{"compound": "FeAsO4", "space_group": "C2221", "method": "r2SCAN+U", "ΔHf [eV per atom]": -1.50, "measured": "FeAsO4 (P21/c): formation enthalpy -899 kJ/mol (298.15 K, calorimetry)"}